DFT results

At the r2SCAN level, ordered Ge0.25Si0.75 [R-3, No. 148] (+1% biaxial strain in the (0001) plane) shows an energy relative to the unstrained cell of 2.201 meV/atom and a mean in-plane stress, positive in tension of 1.863 GPa.
At the HISS level, C1 Si3 [P3m1, No. 156] (at 15 GPa) shows a calculated band gap of 0.00 eV.
According to PET-OMat-S (machine-learned potential), K2 Pt1 S2 [Immm, No. 71] (+1% biaxial strain in the (010) plane) has an energy relative to the unstrained cell of 1.422 meV/atom and a mean in-plane stress, positive in tension of 0.885 GPa.
At the HSE06 level, aluminum niobate (AlNbO4) [F-43m, No. 216] (on the lattice of GaNbO4) shows a lowest optical phonon at the zone centre (negative if imaginary) of 142.3 cm⁻¹.
At the HSE06 level, Cd3ZnSe3Te [Cm] shows an energy of formation of -0.72 eV/atom.
At the HSE06 level, Sc1 Y1 Zn4 [C2/m, No. 12] (on the lattice of YScAg4) shows a calculated band gap of 0.00 eV.
At the PBEsol level, zinc sulfide (ZnS) [P3m1, No. 156] (-1.5% biaxial strain in the (10-10) plane) shows a volume of 18.9 Å³/atom. Experiment gives unstrained ZnS (16-layer polytype, P63mc) a volume of 19.78 Å³/atom (diffraction).
According to PBEsol, Cd1 F6 Na1 Rb1 [P312, No. 149] (+4.5% shear strain between [11-20] and [0001]) has a calculated band gap of 0.00 eV.
At the r2SCAN+D4 level, Ag1 Cu1 Lu1 Zn3 [Amm2, No. 38] shows a density of states within about 0.4 eV of the Fermi level of 0.387 states/eV per atom.
At the HSE06 level, BaAuGa3 [I4mm] shows a bulk modulus of 59 GPa.
At the HSEsol level, Co2 La1 Pb2 Zr1 [P-3m1, No. 164] shows a volume of 21.0 Å³/atom.
At the rev-vdW-DF2 level, cubic strontium chloride shows a calculated smallest direct gap of 5.339 eV. In the lab, it shows a band gap of 7.5 eV.
According to RPA@r2SCAN, PtS-type platinum(II) oxide has an energy of formation of -0.34 eV/atom. As measured, PtO (P42/mmc) has a formation enthalpy of -71.2 kJ/mol (298 K).
According to HSE06, Au1 Pd2 Zn6 [P-62m, No. 189] (remark: doubtful: it includes the strain energy of another functional's geometry) has an energy of formation of -0.37 eV/atom.
At the EAM (force field) level, Pt5 Ta1 [C2/m, No. 12] (+3% biaxial strain in the (001) plane) shows a lowest optical phonon at the zone centre (negative if imaginary) of 54.03 cm⁻¹.
At the r2SCAN level, TiTaGaC [P-3m1] (-3% biaxial strain in the (0001) plane) shows a density of states within about 0.2 eV of the Fermi level of 0.246 states/eV per atom, an energy relative to the unstrained cell of 30.54 meV/atom and a mean in-plane stress, positive in tension of -12.51 GPa.
At the PBEsol level, As3 In4 N1 [Amm2, No. 38] (-2.25% biaxial strain in the (001) plane, other dimensions held) shows a density of states within about 0.2 eV of the Fermi level of 0.157 states/eV per atom, an energy relative to the unstrained cell of 11.09 meV/atom and a mean in-plane stress, positive in tension of -3.373 GPa.
At the PBEsol level, Br6 Li3 Lu1 [R3, No. 146] shows an elastic Debye temperature of 186.7 K.
According to r2SCAN, 2H-YCuO2 (+2.4% shear strain between [11-20] and [1-100]) has a static permittivity of 10.3.
According to r2SCAN, Ca1 Cd2 Te5 Zn2 [R3m, No. 160] has a mean electron mass of 0.12 m_e.
At the rev-vdW-DF2 level, Al1 Co3 [Fm-3m, No. 225] shows a volume of 11.1 Å³/atom.
According to LAK, Ir1 Ni4 Zn5 [P4/mmm, No. 123] has a calculated band gap of 0.00 eV.
At the HSE06 level, As1 Cs5 Cu1 Sb1 [R3m, No. 160] shows a volume of 42.5 Å³/atom.
According to r2SCAN, ordered Ga0.5Al0.5As [P3m1, No. 156] (+1.5% biaxial strain in the (0001) plane) has an energy relative to the unstrained cell of 5.326 meV/atom and a mean in-plane stress, positive in tension of 2.486 GPa.